compound & symmetry & system & measured & method & result \\
\hline
cubic Ni$_2$O$_7$Sn$_2$ & #227 & - & - & PBE+U & unit-cell parameter a 9.825 Å \\
Sc5N4P & C2/m & -0.5% uniaxial strain along [010] & - & DFT (PBE) & unit-cell parameter a 10.95 Å; b-axis lattice constant 3.225 Å; cell length c 8.398 Å; density 3.984 g cm⁻³; average nearest-neighbor distance ⟨d$_{NN}$⟩ 2.238 Å; minimum first-shell distance around P 2.546 Å \\
HfTi3NbN5 & R3m & - & - & DFT (PBE) & unit-cell parameter a 3.074 Å; cell length c 37.67 Å; density 7.837 g cm⁻³; average nearest-neighbor distance ⟨d$_{NN}$⟩ 2.157 Å; minimum first-shell distance around Hf 2.215 Å; maximum distance from Hf to its first-shell neighbors 2.219 Å \\
SiSn & Cm & -1.5% biaxial strain in the (001) plane & - & DFT (r2SCAN) & unit-cell parameter a 13.83 Å; b-axis lattice constant 4.147 Å; cell length c 6.069 Å; density 4.625 g cm⁻³; average nearest-neighbor distance ⟨d$_{NN}$⟩ 2.475 Å; minimum first-shell distance around Si 2.334 Å \\
wurtzite GaSb & #186 & -1% uniaxial strain along [11-20] & unstrained GaSb (F-43m): density 5.61 g/cm³ (300 K) & DFT (PBEsol) & unit-cell parameter a 4.307 Å; cell length c 7.110 Å; density 5.604 g cm⁻³; average nearest-neighbor distance ⟨d$_{NN}$⟩ 2.635 Å; minimum first-shell distance around Ga 2.635 Å; maximum distance from Ga to its first-shell neighbors 2.654 Å \\
W2Mo2S3Se5 & P3m1 & +1.6% biaxial strain in the (0001) plane & - & PBE+D3(BJ) & unit-cell parameter a 3.283 Å; cell length c 24.84 Å; density 7.525 g cm⁻³; average nearest-neighbor distance ⟨d$_{NN}$⟩ 2.481 Å; minimum first-shell distance around W 2.427 Å; maximum distance from W to its first-shell neighbors 2.544 Å \\
trigonal Hf$_4$SSe$_6$Te & #156 & -1.5% uniaxial strain along [1-100] & - & PBE+D3(BJ) & unit-cell parameter a 3.671 Å; cell length c 24.57 Å; density 7.734 g cm⁻³; average nearest-neighbor distance ⟨d$_{NN}$⟩ 2.649 Å; minimum first-shell distance around Se 2.632 Å; maximum distance from Se to its first-shell neighbors 2.682 Å \\
orthorhombic Pb$_2$Se$_2$SnTe & #44 & - & - & DFT (PBEsol) & unit-cell parameter a 4.354 Å; b-axis lattice constant 6.197 Å; cell length c 13.08 Å; density 7.702 g cm⁻³; average nearest-neighbor distance ⟨d$_{NN}$⟩ 3.029 Å \\
orthorhombic BiCdClS$_2$ & #62 & -3% biaxial strain in the (100) plane & BiCdClS2 (Pnma): a = 9.541, b = 3.97, c = 12.545 Å (293 K, diffraction, on the paper's own axes) & DFT (PBEsol) & unit-cell parameter a 9.749 Å; b-axis lattice constant 3.836 Å; cell length c 12.14 Å; density 6.157 g cm⁻³; average nearest-neighbor distance ⟨d$_{NN}$⟩ 2.612 Å; minimum first-shell distance around Cl 2.638 Å \\
anatase-type O$_2$Zr & - & - & O2Zr (phase not stated): density 6.1 g/cm³ (ceramic, hot isostatically pressed) & DFT (PBEsol) & unit-cell parameter a 4.001 Å; cell length c 10.66 Å; density 4.796 g cm⁻³; average nearest-neighbor distance ⟨d$_{NN}$⟩ 2.067 Å \\
hexagonal AsCo$_3$Mn$_3$PSb & #174 & at 2.5 GPa & - & DFT (PBE) & unit-cell parameter a 6.134 Å; cell length c 3.584 Å; density 8.094 g cm⁻³; average nearest-neighbor distance ⟨d$_{NN}$⟩ 2.330 Å; minimum first-shell distance around Mn 2.441 Å; maximum distance from Mn to its first-shell neighbors 3.078 Å \\
orthorhombic Ru$_3$Si$_3$VZr$_2$ & #38 & - & - & DFT (PBEsol) & unit-cell parameter a 3.635 Å; b-axis lattice constant 11.09 Å; cell length c 6.612 Å; density 7.739 g cm⁻³; average nearest-neighbor distance ⟨d$_{NN}$⟩ 2.503 Å \\